Computed values

We ran DFT-r2SCAN on W₄Si₃(411) surface (No. 220) and found that its surface formation energy is 2.21 J/m2.
We ran DFT-r2SCAN on TiCu3Si3 (P4/nmm) and found that its formation energy from the elements is -0.20 eV atom⁻¹.
When Mo₂SnO₇ (No. 14) is calculated with r2SCAN+rVV10, the maximum local moment m_max is 0.06 μ_B, the volume magnetization μ0M is 0.02 T and the magnitude of the spin polarisation P at the Fermi energy is 37 %.
We ran DFT-r2SCAN on FeCoAl4 (F222) and found that its formation energy from the elements is -0.26 eV atom⁻¹.
We ran r2SCAN+rVV10 on RhCo₂Fe₃ (No. 123) and found that its magnetic moment is 2.33 μB per atom.
We ran DFT-r2SCAN on Ca3Hf2Ge (Pmmn) (remark: the magnetic order is undecided) and found that its maximum local moment m_max is 0.03 μ_B, its volume magnetization μ0M is 0.01 T and its magnitude of the spin polarisation P at the Fermi energy is 4 %.
When MoBa₂N₂ (No. 129) is calculated with DFT-r2SCAN, the magnetic moment is 0.00 μB per atom.
We ran DFT-r2SCAN on Mn₃BSb (No. 221) and found that its shear elastic modulus is 59 GPa and its Young modulus is 149 GPa.
We ran PBEsol+DMFT at 600 K with a fixed double counting, paramagnetic on GaCo₆Ge (No. 187) (double counting: fixed, bands: pbesol, kelvin: 600) and found that its paramagnetic DMFT band gap is 0.0 eV, its effective mass enhancement from dynamical mean-field theory is 2.05, its DMFT Sommerfeld coefficient Cel/T per formula unit is 86.9 mJ/(mol K²), its largest PM-state long-lived site magnetic moment along one axis calculated with DMFT is 0.65 μ_B and its maximum instantaneous local moment along a single axis (DMFT) is 1.54 μ_B.
When FeYC(101) surface (No. 131) is calculated with DFT-r2SCAN, the surface formation energy is 1.72 J/m2.
We ran DFT-r2SCAN on Cu₂Ge₂O₅ (No. 9) and found that its formation energy from the elements is -1.25 eV atom⁻¹.
When ZrPd₂BiS₆ (No. 10) is calculated with r2SCAN+rVV10, the magnetic moment is 0.02 μB per atom.
When WRu₂Sr₄O₁₂ (No. 148) is calculated with LDA+U, the spin-spiral wavenumber q (generalised Bloch theorem) is 223 ° per nm.
We ran DFT-r2SCAN on Be₂MgH₆ (No. 14) and found that its V/N is 9.1 Å³ per atom.
When ScAg₃O₃ (No. 2) is calculated with DFT-r2SCAN, the V/N is 14.6 Å³ per atom.
We ran DFT-r2SCAN on Nb₂EuNaO₆ (No. 225) (remark: the magnetic order is undecided) and found that its maximum local moment m_max is 6.77 μ_B, its volume magnetization μ0M is 0.63 T, its magnitude of the spin polarisation P at the Fermi energy is 19 % and its energy of the lowest non-ferromagnetic order relative to the ferromagnetic state is 1 meV per magnetic atom.
We ran DFT-r2SCAN on Pt₃Sc₃Si₂ (No. 63) and found that its density ρ is 9.24 g/cc, its energy relative to competing phases is 78 meV atom⁻¹, its crystal binding energy relative to isolated atoms is 6.01 eV atom⁻¹ and its N(EF) is 0.54 per eV per atom.
We ran r2SCAN+U on TiCrCu₄O₆ (No. 8) and found that its V/N is 11.5 Å³ per atom.
When CuPtHf (No. 62) is calculated with DFT-r2SCAN, the incompressibility is 177 GPa.
As measured, FeV (Pm-3m) has a saturation moment per atom of 0.41 μB (saturation magnetisation). When FeV (No. 140) is calculated with DFT-PBEsol, the magnetic moment is 0.18 μB per atom.
We ran RPBE against the same mixture relaxed again on Ba₃TeS₂ (No. 62) (compare: mixture) and found that its energy above the competing-phase mixture (RPBE) is 37 meV atom⁻¹.
We ran DFT-r2SCAN on NaZnSiO₄H (No. 19) and found that its formation energy from the elements is -2.16 eV atom⁻¹.
When WTa (No. 227) is calculated with DFT-r2SCAN, the V/N is 16.8 Å³ per atom.
When Cr2ZrGeS6 (Fdd2) is calculated with DFT-HSE06, the calculated direct gap Eg^dir is 1.38 eV.